Simulation summary

[DFT (r2SCAN)] rhombohedral ordered Ba0.2Sr0.8O in R3m: cell volume per atom = 18 Å^3/atom
[r2SCAN+rVV10] monoclinic Na1 Sb1 Se2 in P21/c: cell volume per atom = 26 Å^3/atom
[DFT (r2SCAN)] trigonal C12 K3 Si2 in P-3m1: magnetic moment = 0.0 Bohr magnetons per atom
[DFT-PBEsol] rhombohedral K1 N4 Sc1 Zr2 in R-3m: computed Eg (direct) = 1.84 eV, bandgap calculated with spin–orbit coupling (SOC) = 1.19 eV
[an optimally tuned hybrid with spin-orbit coupling] hexagonal Lu2 Se4 Zn1 in P63mc: computed energy band gap = 2.2 eV
[DFT (r2SCAN)] trigonal B1 O4 V1 in P3121: shear modulus = 40 GPa, elastic modulus = 88 GPa
[DFT (r2SCAN)] (11-2) monoclinic Al8 Co1 Fe2 surface in C2/m: surface energy = 1.5 J/m2
[DFT (r2SCAN)] rhombohedral Ge3 Hf1 Lu4 O14 in R-3m: calculated density = 8.88 g/cc, energy relative to competing phases = 28 meV atom⁻¹, cohesive energy of the solid = 6.47 eV per atom
[r2SCAN+rVV10] monoclinic ordered Ba0.5Sr0.5Bi3 in Cm: computed energy band gap = 0.0 eV
[r2SCAN+rVV10] orthorhombic Mo7 Pb1 Tc2 in Cmcm: area-weighted mean surface energy from the Wulff construction = 0.88 J/m2, percentage area of the main crystallographic form in the equilibrium habit = 79 %, flatness of the equilibrium crystal habit = 6.91, Wulff shape elongation = 1, equilibrium morphology sphericity = 0.52, 5 nm particle formation energy = 0.263 eV per atom
[DFT-PBEsol] 9R-BaRuO3 in R-3m: cell volume per atom = 13 Å^3/atom [measured: volume = 13.78 Å³/atom (diffraction)]
[DFT (r2SCAN)] (0001) trigonal Nb1 S14 V7 surface in P-3: molecular H2 adsorption energy (DFT, r2SCAN) = -0.21 eV
[DFT (r2SCAN)] tetragonal Co3 Ni1 Pt5 in I4mm: calculated density = 16.54 g/cc, energy relative to competing phases = 5 meV atom⁻¹, cohesive energy of the solid = 5.39 eV per atom, total density of states (TDOS) at EF = 0.85 per eV per atom
[DFT (r2SCAN)] tetragonal Cu1 Ni1 O11 Te2 W4 in I-4m2: formation energy from the elements = -1.8 eV per atom
[hybrid DFT (HSE06)] SrLaAlZrO6 in R3: computed Eg (direct) = 5.95 eV, bandgap calculated with spin–orbit coupling (SOC) = 5.77 eV
[DFT (r2SCAN)] tetragonal As1 B4 Mn10 P1 in I422: bulk modulus K = 165 GPa
[r2SCAN+rVV10] (103) tetragonal ordered Mg0.5Zn0.5Te surface in I-42d: surface energy = 0.6 J/m2
[the study of adsorption in the RPA (on RPBE's orbitals and structures)] (0001) CoSn-type RhPb surface, sites: 2: RPA site-preference energy of CO (top minus best other site) = 0.53 eV
[DFT (r2SCAN)] Ba2Zn7(AsO4)6 in P-3: magnetic moment = 0.0 Bohr magnetons per atom
[G0W0 from r2SCAN (with r2SCAN's spin-orbit coupling added)] monoclinic F4 Hg2 O3 S1 in P21/c: computed smallest direct gap from G0W0 with spin-orbit coupling = 4.27 eV, smallest vertical gap minus band gap by single-shot GW including spin-orbit effects = 0.24 eV
[DFT (r2SCAN)] (0001) hexagonal In2 P3 S6 Zr6 surface in P63/m: surface energy = 0.1 J/m2
[DFT (r2SCAN)] tetragonal Al2 Au5 Re2 Si2 in I4/mmm: magnetic moment = 0.0 Bohr magnetons per atom
[LDA against the same mixture relaxed again] hexagonal S1 Ta1 in P-6m2, compare: mixture: E(compound) − E(competing-phase mixture) in DFT-LDA = 99 meV atom⁻¹
[DFT (r2SCAN)] (101) orthorhombic Li1 O4 Si1 V1 surface in Pnma: surface energy = 1.2 J/m2